Calculated properties

As measured, InMnO3 (hexagonal manganite, P63cm) at ambient pressure has an ordered moment of 3.25 μB (for Mn, 1.5 K, neutron powder diffraction).
Q: What does DFT-HSE06 give for InMnO3 (space group P6_3/mmc, No. 194) (under 3 GPa)?
A: The largest spin moment on one atom is 3.473 μB.

Task: estimate the rMGGAC result for BaSrIrNiO6 (space group F-43m, No. 216).
Answer: largest spin moment on one atom 1.809 μB

Q: What does DFT-r2SCAN give for Sm2O2S (space group P-3m1, No. 164)?
A: The largest spin moment on one atom is 4.861 μB.

Task: estimate the DFT-r2SCAN result for Fr2CsCuF6 (space group Fm-3m, No. 225) (with the lattice vectors of Fr2CsAgF6).
Answer: largest spin moment on one atom 1.218 μB

Q: What does DFT-HSE06 give for CsOsF6 (space group R-3, No. 148) (-1.5% uniaxial deformation along [1-100])?
A: The largest spin moment on one atom is 1.728 μB, the energy relative to the unstrained cell is 0.241 meV/atom and the uniaxial stress, positive in tension is -0.244 GPa.

Task: estimate the HISS result for ZnRhF6 (space group R-3) (+2.4% biaxial strain in the (0001) plane, other dimensions held).
Answer: largest spin moment on one atom 0.720 μB, energy relative to the unstrained cell 2.156 meV/atom and mean in-plane stress, positive in tension 1.065 GPa

Task: estimate the HSE12s result for CaCo2O6 (space group P-31m) (+0.75% uniaxial strain along [11-20]) (remark: doubtful: the run may have ended in a false, metastable or unconverged electronic or spin state).
Answer: largest spin moment on one atom 0.774 μB and uniaxial stress, positive in tension -4.394 GPa

Task: estimate the LDA+U result for Ce2O2Se (space group P-3m1, No. 164).
Answer: largest spin moment on one atom 0.906 μB

Q: What does rVV10 give for PrHI2 (space group P6_3/mmc, No. 194)?
A: The largest spin moment on one atom is 1.912 μB.

Q: What does DFT-r2SCAN give for CoSiO3 (space group Pmma, No. 51)?
A: The largest spin moment on one atom is 2.694 μB.

Measurements on BiFeO3 (rhombohedrally distorted perovskite, R3c) find an ordered moment of 4.11 μB (single crystal, for Fe).
Q: What does DFT-HSE06 give for BiFeO3 (space group Pm) (remark: not the ground state)?
A: The largest spin moment on one atom is 3.974 μB.

Task: estimate the DFT-r2SCAN result for VSnO4 (space group Cmmm, No. 65).
Answer: largest spin moment on one atom 0.884 μB

Task: estimate the r2SCAN+D3(BJ)-ATM result for Cs2MoF5 (space group P4/mmm, No. 123) (+0.75% isotropic strain within the (001) plane) (remark: not the ground state).
Answer: largest spin moment on one atom 1.945 μB, energy relative to the unstrained cell 0.296 meV/atom and mean in-plane stress, positive in tension 0.273 GPa

Task: estimate the DFT-PBEsol result for Mn3HgTe4 (space group R3m, No. 160) (remark: not the ground state).
Answer: largest spin moment on one atom 4.428 μB

Task: estimate the DFT-HSE06 result for Mn2CoAl (space group F-43m, No. 216) (remark: doubtful: the run may have ended in a false, metastable or unconverged electronic or spin state).
Answer: largest spin moment on one atom 3.752 μB

Q: What does PBEsol+SOC give for Mn2OSe (space group I-42d) (remark: not the ground state)?
A: The largest spin moment on one atom is 4.360 μB and the largest orbital moment on one atom, in size is 0.006 μB.

Q: What does optPBE-vdW give for WHfMoO6 (space group P1) (remark: not the ground state)?
A: The largest spin moment on one atom is 1.042 μB.

Q: What does DFT-HSE06 give for CuB2O4 (space group C2/c, No. 15) (remark: not the ground state)?
A: The largest spin moment on one atom is 0.786 μB.

Q: What does r2SCAN+rVV10 give for CrCdInF6 (space group P312, No. 149)?
A: The largest spin moment on one atom is 2.557 μB.

Task: estimate the DFT-PBEsol result for Ba2CuNiO4 (space group C2/m, No. 12) ((001) biaxial strain, ε∥ = -3%, ε⊥ = 0).
Answer: largest spin moment on one atom 0.478 μB, energy relative to the unstrained cell 20.86 meV/atom and mean in-plane stress, positive in tension -7.772 GPa

Task: estimate the DFT-HSE06 result for RbCeS2 (space group R-3m) (+2.4% uniaxial strain along [1-100]).
Answer: largest spin moment on one atom 0.985 μB, energy relative to the unstrained cell 3.361 meV/atom and uniaxial stress, positive in tension 1.611 GPa

Task: estimate the HISS result for FeGa2Te4 (space group P-42m, No. 111) (-3.6% uniaxial deformation along [001]) (remark: not the ground state).
Answer: largest spin moment on one atom 3.659 μB, energy relative to the unstrained cell 5.020 meV/atom and uniaxial stress, positive in tension -1.416 GPa

Experimentally, unstrained MnTe (NiAs type, P63/mmc) has an ordered moment of 5 μB (for Mn).
Q: What does DFT (LDA) give for MnTe (space group P6_3mc, No. 186) (with the lattice vectors of CdTe)?
A: The largest spin moment on one atom is 4.865 μB.

Task: estimate the DFT-HSE06 result for MoFe2InN (space group P4/mmm, No. 123) (remark: doubtful).
Answer: largest spin moment on one atom 2.707 μB